Simulation summary

sphalerite-type CdSe, biaxial ε_∥ = -0.8%, (001) plane | PBEsol | theoretical density: 5.655 g/cm^3 | average nearest-neighbor distance: 2.633 Å | distance from cadmium to the closest atom in its first coordination shell: 2.633 Å | maximum first-shell bond length around cadmium: 2.633 Å | strain perpendicular to the (001) plane: 1.151 %; vs experimental value: unstrained CdSe (zincblende, F-43m): density 5.67 g/cm³
shandite-type Ni3Sn2S2 [R-3m] | PBEsol | theoretical density: 7.168 g/cm^3 | average nearest-neighbor distance: 2.315 Å | lattice parameter along the a axis: 5.425 Å | cell parameter along the c axis: 13.02 Å | ⟨d⟩ from the Ni site to its 2 NNs: 2.163 Å; vs experimental value: density 6.97 g/cm³ (rhombohedral, calculated from X-ray cell), a = 5.468, c = 13.192 Å (shandite, rhombohedral, 293 K, hexagonal setting, powder XRD)
Be5Pt [F-43m, no. 216] | PBEsol | theoretical density: 7.609 g/cm^3 | average nearest-neighbor distance: 2.216 Å | lattice parameter along the a axis: 5.941 Å | ⟨d⟩ from the Pt site to its 16 NNs: 2.491 Å; vs experimental value: a = 5.971 Å (single crystal, single-crystal X-ray diffraction)
elpasolite K2NaInF6 | PBEsol | theoretical density: 3.477 g/cm^3 | average nearest-neighbor distance: 2.277 Å | lattice parameter along the a axis: 8.574 Å | ⟨d⟩ from the K site to its 12 NNs: 3.032 Å
Ir2N [Fm-3m, no. 225] | PBEsol | theoretical density: 17.72 g/cm^3 | average nearest-neighbor distance: 2.297 Å | lattice parameter along the a axis: 5.305 Å | ⟨d⟩ from the N site to its 8 NNs: 2.297 Å
NiRhAl2 [P4/mmm] | PBEsol | theoretical density: 7.174 g/cm^3 | average nearest-neighbor distance: 2.513 Å | lattice parameter along the a axis: 2.931 Å | cell parameter along the c axis: 5.808 Å | ⟨d⟩ from the Rh site to its 8 NNs: 2.567 Å
LiGaSe2 [I-42d] | PBEsol | theoretical density: 4.226 g/cm^3 | average nearest-neighbor distance: 2.441 Å | lattice parameter along the a axis: 5.848 Å | cell parameter along the c axis: 10.78 Å | ⟨d⟩ from the Li site to its 4 NNs: 2.526 Å; vs experimental value: a = 5.861, c = 10.728 Å (powder X-ray diffraction); LiGaSe2 (Pna21): density 4.24 g/cm³ (single crystal, calculated from X-ray cell)
D022 TiAl3 | PBEsol | theoretical density: 3.435 g/cm^3 | average nearest-neighbor distance: 2.698 Å | lattice parameter along the a axis: 3.816 Å | cell parameter along the c axis: 8.555 Å | ⟨d⟩ from the Ti site to its 12 NNs: 2.810 Å; vs experimental value: density 3.4 g/cm³, a = 3.85, c = 8.6 Å (TiAl3 type (DO22))
clausthalite (PbSe), ε_[001] = +2.4%, uniaxial | PBEsol | theoretical density: 8.194 g/cm^3 | average nearest-neighbor distance: 3.046 Å | distance from lead to the closest atom in its first coordination shell: 3.046 Å | maximum first-shell bond length around lead: 3.125 Å | average lateral strain: -0.185 %; vs experimental value: unstrained PbSe (cubic, Fm-3m): density 8.15 g/cm³
L12 HfIr3, biaxial ε_∥ = +1.2%, (001) plane | PBEsol | theoretical density: 20.52 g/cm^3 | average nearest-neighbor distance: 2.774 Å | distance from iridium to the closest atom in its first coordination shell: 2.774 Å | maximum first-shell bond length around iridium: 2.808 Å | strain perpendicular to the (001) plane: -1.231 %
L12 CuAu3 | PBEsol | theoretical density: 17.36 g/cm^3 | average nearest-neighbor distance: 2.808 Å | lattice parameter along the a axis: 3.971 Å | ⟨d⟩ from the Cu site to its 12 NNs: 2.808 Å; vs experimental value: a = 3.985 Å (cP4)
WMoGeSi [P3m1] | PBEsol | theoretical density: 10.48 g/cm^3 | average nearest-neighbor distance: 2.507 Å | lattice parameter along the a axis: 3.130 Å | cell parameter along the c axis: 7.104 Å | ⟨d⟩ from the Ge site to its 6 NNs: 2.575 Å
TiAgIrAl [F-43m, no. 216] | PBEsol | theoretical density: 10.39 g/cm^3 | average nearest-neighbor distance: 2.690 Å | lattice parameter along the a axis: 6.212 Å | ⟨d⟩ from the Ag site to its 8 NNs: 2.690 Å
Sb2AlP3 [I-4m2, no. 119] | PBEsol | theoretical density: 4.060 g/cm^3 | average nearest-neighbor distance: 2.504 Å | lattice parameter along the a axis: 3.814 Å | cell parameter along the c axis: 20.44 Å | ⟨d⟩ from the Sb site to its 4 NNs: 2.670 Å
double perovskite Rb2NaInF6 | PBEsol | theoretical density: 4.296 g/cm^3 | average nearest-neighbor distance: 2.295 Å | lattice parameter along the a axis: 8.678 Å | ⟨d⟩ from the Rb site to its 12 NNs: 3.070 Å; vs experimental value: a = 8.674 Å (cubic elpasolite)
K4IF3 [Pm-3m, no. 221] | PBEsol | theoretical density: 2.512 g/cm^3 | average nearest-neighbor distance: 3.041 Å | lattice parameter along the a axis: 6.082 Å | mean interatomic distance between iodine and its 6 nearest neighbouring atoms: 3.041 Å | mean interatomic distance between fluorine and its 6 nearest neighbouring atoms: 3.041 Å
rock-salt TlBr | PBEsol | theoretical density: 6.725 g/cm^3 | average nearest-neighbor distance: 3.274 Å | lattice parameter along the a axis: 6.548 Å | ⟨d⟩ from the Br site to its 6 NNs: 3.274 Å; vs experimental value: TlBr (Fm-3m): a = 6.56 Å (film); TlBr (Pm-3m): density 7.54 g/cm³
TaTiAl2 [P4/mmm, no. 123], (2+2) SL | PBEsol | theoretical density: 7.304 g/cm^3 | average nearest-neighbor distance: 2.800 Å | lattice parameter along the a axis: 2.800 Å | cell parameter along the c axis: 16.40 Å | mean interatomic distance between titanium and its 12 nearest neighbouring atoms: 2.818 Å | mean interatomic distance between tantalum and its 12 nearest neighbouring atoms: 2.849 Å
SrCa3O4 [Pm-3m, no. 221] | PBEsol | theoretical density: 3.881 g/cm^3 | average nearest-neighbor distance: 2.441 Å | lattice parameter along the a axis: 4.881 Å | mean interatomic distance between strontium and its 6 nearest neighbouring atoms: 2.441 Å | mean interatomic distance between calcium and its 6 nearest neighbouring atoms: 2.441 Å
AuPdIn [F-43m, no. 216] | PBEsol | theoretical density: 11.38 g/cm^3 | average nearest-neighbor distance: 2.706 Å | lattice parameter along the a axis: 6.249 Å | ⟨d⟩ from the Pd site to its 4 NNs: 2.706 Å
HfTa3Al2C2 [P3m1, no. 156] | PBEsol | theoretical density: 11.39 g/cm^3 | average nearest-neighbor distance: 2.346 Å | lattice parameter along the a axis: 3.099 Å | cell parameter along the c axis: 14.01 Å | ⟨d⟩ from the Ta site to its 3 NNs: 2.172 Å
AgAlTe2 [I-42d, no. 122] | PBEsol | theoretical density: 5.414 g/cm^3 | average nearest-neighbor distance: 2.662 Å | lattice parameter along the a axis: 6.284 Å | cell parameter along the c axis: 12.12 Å | ⟨d⟩ from the Al site to its 4 NNs: 2.634 Å; vs experimental value: a = 6.309, c = 11.85 Å (chalcopyrite, 298 K)
GaInN2 [P-4m2, no. 115] | PBEsol | theoretical density: 6.627 g/cm^3 | average nearest-neighbor distance: 2.014 Å | lattice parameter along the a axis: 3.337 Å | cell parameter along the c axis: 4.784 Å | ⟨d⟩ from the In site to its 4 NNs: 2.140 Å
diamond (C), biaxial ε_∥ = -1%, (001) plane | PBEsol | theoretical density: 3.609 g/cm^3 | average nearest-neighbor distance: 1.531 Å | distance from carbon to the closest atom in its first coordination shell: 1.531 Å | maximum first-shell bond length around carbon: 1.531 Å | strain perpendicular to the (001) plane: 0.267 %; vs experimental value: unstrained C (diamond, Fd-3m): density 3515 kg/m³ (CVD diamond)